{"formula": "Bi₂AsSe₂", "sg": "C2/m, #12", "xc": "r²SCAN", "remark": "doubtful: the gap is so narrow that the bands may be inverted", "me* [m_0]": 0.19}
{"formula": "Ta₂CoRu₅", "sg": "I4/mmm, #139", "case": "pressure: 3 GPa", "xc": "r²SCAN", "electronic density of states near the Fermi level (within about 0.2 eV) [states/eV per atom]": 1.031}
{"formula": "Mg3Zn2O5", "sg": "I4/mmm", "case": "at 6 GPa", "xc": "PET-OMat-S (machine-learned potential)", "atomic volume [A^3/atom]": 9.5}
{"formula": "BP (boron monophosphide)", "sg": "R3̄m, #166", "xc": "PBEsol", "remark": "without LO-TO splitting", "maximum zone-center phonon frequency (no LO-TO splitting) [cm-1]": 845, "lab value": "BP (zinc blende, F-43m): highest zone-centre phonon 794 cm⁻¹ (300 K, Raman scattering)"}
{"formula": "TaNb₂W₂Mo", "sg": "Cmmm, #65", "xc": "r²SCAN", "atomic volume [A^3/atom]": 16.7}
{"formula": "Hg4ZnSe2Te3", "sg": "R3m", "xc": "PBEsol", "atomic volume [A^3/atom]": 30.9}
{"formula": "CaInAl", "sg": "P-62m", "xc": "r²SCAN", "atomic volume [A^3/atom]": 24.9}
{"formula": "In₇N₃As₃Sb", "sg": "Imm2, #44", "case": "uniaxial strain ε = -1.6% along [001]", "xc": "PBEsol", "frequency of the lowest Γ-point optical mode (negative values denote imaginary frequencies) [cm-1]": 24.04}
{"formula": "ScRhNiZn", "sg": "F4̄3m, #216", "xc": "RPA@r²SCAN", "E_form [eV atom⁻¹]": -0.61}
{"formula": "Sr2AuN", "sg": "R-3m", "xc": "PBEsol", "B0 [GPa]": 49}
{"formula": "CaIrGa₃", "sg": "I4mm, #107", "xc": "PBEsol", "bulk resistivity at room temperature [uOhm cm]": 26.7}
{"formula": "Sr₂IrCuC", "sg": "P4/mmm, #123", "xc": "MS0", "remark": "doubtful: it includes the strain energy of another functional's geometry", "E_form [eV atom⁻¹]": 0.01}